Simulation summary

monoclinic NiV₂O₆(001) (space group No. 15), 10.6 Å film | r2SCAN+rVV10 | net magnetic moment μ: 0.22 μ_B/atom
tetragonal Y₃ScAg₂(110) (space group No. 123), 10.0 Å film | r²SCAN | avg. NN distance r_NN: 3.046 Å | slab thickness between the outermost nuclei: 7.818 Å | min. internuclear distance: 3.001 Å
InAl2B2As5 (space group P1), neutral B-on-Al antisite (site 1 of 2), 30-atom cell | r²SCAN | computed widest band gap in the vicinity of the Fermi level: 0.648 eV | computed gap between the highest occupied and lowest unoccupied levels: 0.648 eV
cubic ZrCo₄Pd (space group No. 216), Zr_Pd× center, 24-atom cell | r²SCAN | density of states within about 0.4 eV of the Fermi energy: 0.817 states/eV per atom | spin polarization ratio near the Fermi energy: -48.64 % | total magnetic moment per cell: 21.95 μB | maximum atom-resolved spin moment: 1.689 μB
Mg4RhGa (space group I4/mcm), neutral Rh vacancy, 24-atom cell, from the pure elements | r2SCAN+rVV10 (remark: doubtful: it includes the strain energy of another functional's geometry) | E_form: 2.11 eV
orthorhombic Sc₂CuSe(110) (space group No. 63), 10.8 Å film | GGA-PBEsol | work function Φ: 3.11 eV
zinc-blende CdS (space group No. 216), Ge_Cd center, 1 in 16 | SCAN | computed widest band gap in the vicinity of the Fermi level: 1.020 eV | computed gap between the highest occupied and lowest unoccupied levels: 1.020 eV; vs observed: undoped CdS (sphalerite, F-43m): band gap 2.4 eV
orthorhombic LaBiTe (space group No. 62), Bi_Te× center, 24-atom cell, from the pure elements | r²SCAN | E_form: 1.84 eV
orthorhombic Y₃GaO (space group No. 63), Al_Ga center, 1 in 6 | r2SCAN-L | density of states within about 0.4 eV of the Fermi energy: 0.721 states/eV per atom
B2 YIn, Ta_Y center, 1 in 16 | r²SCAN | density of states within about 0.4 eV of the Fermi energy: 0.621 states/eV per atom
trigonal Ti₄TaW₁₃ (space group No. 156), close pair | HSE06 (remark: doubtful: it includes the strain energy of another functional's geometry) | binding energy E_b of the defect pair (negative for attraction): 0.212 eV
rhombohedral LaPt₄Zn₂Al (space group No. 166) | GGA-PBEsol (remark: without LO-TO splitting) | maximum zone-center phonon frequency (no LO-TO splitting): 365 cm^-1
trigonal TlMnAlF₆ (space group No. 149), Heᵢ× center, 27-atom cell | GGA-PBEsol | total magnetic moment per cell: 15 μB | maximum atom-resolved spin moment: 4.354 μB
Ca3NSb (space group P63/mmc) | HSE06 | computed widest band gap in the vicinity of the Fermi level: 1.225 eV | computed gap between the highest occupied and lowest unoccupied levels: 1.225 eV
CrB-type YSi(001), 22.8 Å film | r²SCAN | work function Φ: 3.12 eV
trigonal Pt₄Cu₃Al₃ (space group No. 156) | GGA-PBEsol (remark: without LO-TO splitting) | maximum zone-center phonon frequency (no LO-TO splitting): 360 cm^-1
Ca2MnWO6 (space group P21/c), Mo substituting for W, 1 in 4 | GGA-PBEsol (remark: not the ground state; doubtful: the moment doesn't fit the electron count, so bands are partly filled on this k-mesh) | total magnetic moment per cell: 19.77 μB | maximum atom-resolved spin moment: 3.991 μB
lithium niobate-type MgTiO₃(112̄0), 5.1 Å film | GGA-PBEsol | specific surface energy: 1.30 J/m2
trigonal HgTe (space group No. 154), Co_Hg center, 1 in 12 | GGA-PBEsol (remark: doubtful: the moment doesn't fit the electron count, so bands are partly filled on this k-mesh) | total magnetic moment per cell: 2.841 μB | maximum atom-resolved spin moment: 1.851 μB
rhombohedral Ni₃Se₂(101̄0) (space group No. 155), 8.6 Å film | r2SCAN+rVV10 | density of states within about 0.2 eV of the Fermi energy: 0.594 states/eV per atom
monoclinic BaV₃O₈ (space group No. 11), Sr_Ba center, 1 in 4 | HSE06 (remark: doubtful: it includes the strain energy of another functional's geometry) | substitution energy E_sub: 0.58 eV
orthorhombic Ga₂AlPAs₂(010) (space group No. 44), 11.9 Å film | GGA-PBEsol | computed minimum direct band gap: 1.415 eV
orthorhombic ordered Ge₀.₅Si₀.₅O₂(010) (space group No. 65), 15.3 Å film | HSEsol | computed minimum direct band gap: 4.391 eV
orthorhombic YSc₂InN₄(110) (space group No. 74), 11.5 Å film | mBEEF | valence band maximum below the vacuum level: 3.98 eV
trigonal ordered InSe₀.₅S₀.₅ (space group No. 156), As_Se center (site 2 of 3), 1 in 9 | LDA (remark: doubtful) | total magnetic moment per cell: 0.121 μB | maximum atom-resolved spin moment: 0.026 μB
cubic perovskite SrFeO₃ | HISS | B_0: 177 GPa; vs observed: bulk modulus 146 GPa
LaCo2AsN (space group Cmcm), (100) surface, 3.7 Å film | GGA-PBEsol | specific surface energy: 1.46 J/m2
rhombohedral V₄Cr(101̄1) (space group No. 166), 6.9 Å film | r²SCAN | work function Φ: 3.66 eV
cubic NiSbTe(001) (space group No. 198), 12.5 Å film | r²SCAN | avg. NN distance r_NN: 2.562 Å | slab thickness between the outermost nuclei: 11.17 Å | min. internuclear distance: 2.524 Å
monoclinic Pt₂NiCu₃(100) (space group No. 12), 11.7 Å film | HSE12s | work function Φ: 4.62 eV
monoclinic ZrTaSn₂Se₈ (space group No. 10), V_Se× center (next to 2 Sn and 1 Ta), 36-atom cell, from the pure elements | r2SCAN+D3(BJ)+SOC (remark: doubtful: it includes the strain energy of another functional's geometry) | E_form: 1.37 eV
tetragonal Y₂CoNiB₂N₂ (space group No. 115) | HSE06 | density of states within about 0.4 eV of the Fermi energy: 0.265 states/eV per atom